Calculated properties

Formula, Symmetry, System, Theory, E_form [eV/atom], experimental value
TlCu(CN)2, P21/c, -, HSE, 0.29, -
BiRa4AsO, P4/nmm, -, r²SCAN, -1.52, -
Mn4AsCl5, P-1, -, r2SCAN+U+rVV10, -1.22, -
HfCuNS, R-3m, -, r²SCAN, -1.27, -
Mn3As, Pm-3n, -, r²SCAN, -0.10, -
Fe4ScY, F-43m, -, r²SCAN, -0.04, -
BiAsO4 (bismuth orthoarsenate), P3_121, -, GGA-PBE, -1.29, BiAsO4 (phase not stated): formation enthalpy = -795.21 kJ/mol (298.15 K)
BiTlO2Br, P4/mmm, -, r2SCAN+rVV10, -1.15, -
GeSb4Te4, P-3m1, -, GGA-PBE, -0.09, -
Fe3Li3SbO8, C2/m, -, r2SCAN+U, -1.82, -
RaSbI, Pnma, -, vdW-DF3-opt2, -1.24, -
RuMnNaBr6, P312, -, r2SCAN+U+rVV10, -0.97, -
EuNaPO4, Ama2, -, r²SCAN, -2.79, -
Bi2Sb2Te3, R-3m, -, GGA-PBE, -0.17, -
Cr2NiCaO6, C2/c, -, GGA-PBE, -1.90, -
FeAgCl6, P-1, -, r2SCAN+U+rVV10, -0.64, -
VLiCsTe2, I-4m2, -, GGA-PBE, -0.68, -
Li2GaBO4, C2221, -, r²SCAN, -2.36, -
LuO(OH), Pnma, -, r2SCANh, -2.84, -
Pt5Al3, Cmmm, -, GGA-PBE, -0.90, "Pt5Al3 (Pbam): formation enthalpy = -704 kJ/mol, or -0.9121 eV/atom (quoted from the de Boer and Pretorius compilations)"
InScY, Pnma, spin polarization neglected, r²SCAN, -0.46, -
KCr3(SO4)2(OH)6, R-3m, -, r2SCAN+U, -1.76, -
Li2IBr, R3, -, GGA-PBE, -1.37, -
HfLaSbO6, P-6c2, -, r²SCAN, -2.94, -
InMgPTe, Cc, -, HSEsol, -0.59, -
YFeB2O6, P-31c, -, r2SCAN+U, -2.81, -
Hf2Tl5F13, C2/m, -, GGA-PBE, -2.82, -
LaHTe, P-6m2, -, GGA-PBE, -1.28, -
MnTi3N, Pm-3m, -, GGA-PBE, -0.74, -
PbKF3, R-3, -, PBE0, -2.59, -
VCrMn2Te4, C2/c, -, r²SCAN, -0.50, -
MoNbLaKO6, C2/m, -, r²SCAN, -2.82, -